At the r2SCAN, harmonic level, Pt7Al3O6 (space group P-3m1, No. 164) shows a lowest zone-center optical phonon frequency from r2SCAN (imaginary modes shown as negative) of 20 cm⁻¹, a highest Γ-point phonon frequency without LO-TO splitting (r2SCAN) of 808 cm⁻¹, a softest cell-doubling zone-boundary phonon in r2SCAN (imaginary frequencies given as negative) of 11 cm⁻¹, a r2SCAN most negative phonon frequency (0 if no imaginary modes) of 0 cm⁻¹, a highest r2SCAN phonon frequency of 808 cm⁻¹ and a r²SCAN mean phonon frequency of 355 cm⁻¹.
At the r2SCAN, harmonic level, PtGa (space group Pnma) shows a lowest zone-center optical phonon frequency from r2SCAN (imaginary modes shown as negative) of 27 cm⁻¹, a highest Γ-point phonon frequency without LO-TO splitting (r2SCAN) of 222 cm⁻¹, a softest cell-doubling zone-boundary phonon in r2SCAN (imaginary frequencies given as negative) of 12 cm⁻¹, a r2SCAN most negative phonon frequency (0 if no imaginary modes) of 0 cm⁻¹, a highest r2SCAN phonon frequency of 222 cm⁻¹ and a r²SCAN mean phonon frequency of 136 cm⁻¹.
Experiment gives AlAs (zinc blende, F-43m) a highest zone-centre phonon of 363 cm⁻¹ (Raman). According to r2SCAN+rVV10, harmonic, AlAs (space group Pbam) has a lowest zone-center optical phonon frequency from r2SCAN (imaginary modes shown as negative) of 39 cm⁻¹, a highest Γ-point phonon frequency without LO-TO splitting (r2SCAN) of 394 cm⁻¹, a softest cell-doubling zone-boundary phonon in r2SCAN (imaginary frequencies given as negative) of 32 cm⁻¹, a r2SCAN most negative phonon frequency (0 if no imaginary modes) of 0 cm⁻¹, a highest r2SCAN phonon frequency of 409 cm⁻¹ and a r²SCAN mean phonon frequency of 238 cm⁻¹.
At the r2SCAN, harmonic level, Pd2B (space group Pbcn) shows a lowest zone-center optical phonon frequency from r2SCAN (imaginary modes shown as negative) of 68 cm⁻¹, a highest Γ-point phonon frequency without LO-TO splitting (r2SCAN) of 642 cm⁻¹, a softest cell-doubling zone-boundary phonon in r2SCAN (imaginary frequencies given as negative) of 54 cm⁻¹, a r2SCAN most negative phonon frequency (0 if no imaginary modes) of 0 cm⁻¹, a highest r2SCAN phonon frequency of 642 cm⁻¹ and a r²SCAN mean phonon frequency of 259 cm⁻¹.
According to r2SCAN, harmonic, Na2LiTaNb2O6 (space group R3m, No. 160) has a lowest zone-center optical phonon frequency from r2SCAN (imaginary modes shown as negative) of 48 cm⁻¹, a highest Γ-point phonon frequency without LO-TO splitting (r2SCAN) of 707 cm⁻¹, a softest cell-doubling zone-boundary phonon in r2SCAN (imaginary frequencies given as negative) of 20 cm⁻¹, a r2SCAN most negative phonon frequency (0 if no imaginary modes) of 0 cm⁻¹, a highest r2SCAN phonon frequency of 714 cm⁻¹ and a r²SCAN mean phonon frequency of 368 cm⁻¹.
According to r2SCAN, harmonic, NiZn2 (space group Cmcm, No. 63) has a lowest zone-center optical phonon frequency from r2SCAN (imaginary modes shown as negative) of 98 cm⁻¹, a highest Γ-point phonon frequency without LO-TO splitting (r2SCAN) of 243 cm⁻¹, a softest cell-doubling zone-boundary phonon in r2SCAN (imaginary frequencies given as negative) of 63 cm⁻¹, a r2SCAN most negative phonon frequency (0 if no imaginary modes) of 0 cm⁻¹, a highest r2SCAN phonon frequency of 255 cm⁻¹ and a r²SCAN mean phonon frequency of 162 cm⁻¹.
According to r2SCAN, harmonic, Ni3SiH (space group R-3c, No. 167) has a lowest zone-center optical phonon frequency from r2SCAN (imaginary modes shown as negative) of -26 cm⁻¹, a highest Γ-point phonon frequency without LO-TO splitting (r2SCAN) of 957 cm⁻¹, a softest cell-doubling zone-boundary phonon in r2SCAN (imaginary frequencies given as negative) of -36 cm⁻¹, a r2SCAN most negative phonon frequency (0 if no imaginary modes) of -36 cm⁻¹ and a highest r2SCAN phonon frequency of 957 cm⁻¹.
At the r2SCAN+rVV10, harmonic level, TaSb2 (space group C2/m) (element: Sb) shows a lowest zone-center optical phonon frequency from r2SCAN (imaginary modes shown as negative) of 97 cm⁻¹, a highest Γ-point phonon frequency without LO-TO splitting (r2SCAN) of 227 cm⁻¹, a softest cell-doubling zone-boundary phonon in r2SCAN (imaginary frequencies given as negative) of 55 cm⁻¹, a r2SCAN most negative phonon frequency (0 if no imaginary modes) of 0 cm⁻¹, a highest r2SCAN phonon frequency of 227 cm⁻¹ and a r²SCAN mean phonon frequency of 143 cm⁻¹.